## Cs2LiIrF6 (space group Fm-3m)
r²SCAN results
volume: 15.8 Å³ per atom

## BiRu₂O₇ (space group I2₁2₁2₁)
r²SCAN results
volume: 13.2 Å³ per atom

## SrPb₂UO₈ (space group Cmmm)
r²SCAN results
volume: 15.4 Å³ per atom

## K₂LiInP₂ (space group Ibam)
r2SCAN+rVV10 results
volume: 24.8 Å³ per atom

## SrCa2SnTe4 (space group P2/m)
r2SCAN+rVV10 results
volume: 33.5 Å³ per atom

## HfCuZn (space group P6̄2m)
r²SCAN results
volume: 15.6 Å³ per atom

## CuMgP₂O₇ (space group P1̄)
r²SCAN results
volume: 11.3 Å³ per atom

## ZrNi₁₅In₄ (space group P4/mmm)
r²SCAN results
volume: 12.7 Å³ per atom

## orthorhombic β-NaVO(PO₄)
r2SCAN+U results
volume: 11.4 Å³ per atom
expt.: NaVO(PO4) (P21/c): volume 11.10 Å³/atom (293 K, diffraction)

## LaIr₃Ga₂ (space group P6/mmm)
r²SCAN results
volume: 17.7 Å³ per atom

## La₂Pt₃AuGa₄ (space group P4̄m2)
r²SCAN results
volume: 19.9 Å³ per atom

## CaY2Se2S2 (space group P2/m)
r2SCAN+rVV10 results
volume: 26.7 Å³ per atom

## Ti2TaPtN (space group P4/mmm)
r²SCAN results
volume: 14.0 Å³ per atom

## C₁₀H₁₀F₆O (space group P1̄)
r2SCAN+rVV10 results
volume: 9.0 Å³ per atom

## Ti₃Ni₅P₄ (space group Pm)
r²SCAN results
volume: 12.0 Å³ per atom

## Li₂Ag₂ZnF₆ (space group C2/m)
r²SCAN results
volume: 12.0 Å³ per atom